Within DFT (r2SCAN), ThInTe (No. 129) (lattice fixed to that of ThBiTe) is found to have a calculated band gap of 0.00 eV.
Within DFT (r2SCAN), Ga4AlPAs4 (No. 8) ((001) biaxial strain, ε = +2.25%) is found to have a calculated band gap of 1.16 eV.
Within hybrid DFT (HSE06), pyrochlore Y2Pt2O7 is found to have a calculated band gap of 3.29 eV.
Within PBE+D4, δ-GaSe (No. 186) is found to have a calculated band gap of 0.76 eV. Measurements on GaSe (P63mc) find a band gap of 3.5 eV (film, 1 layer, 77 K, scanning tunnelling spectroscopy).
Within DFT (LDA), CoNiCu2 (No. 166) is found to have a calculated band gap of 0.00 eV.
Sr2ZrTiO6 (No. 87) (-1% strain applied along the [001] axis) was studied in HSE03, where its calculated band gap equals 3.92 eV.
BaCaNb2O6 (No. 38) (lattice fixed to that of BaCaTi2O6) was studied in AM05, where its calculated band gap equals 0.00 eV.
Within GW (G0W0@PBE), ScCu2InO4 (No. 164) ((0001) biaxial strain, ε = -1%) is found to have a calculated band gap of 1.81 eV.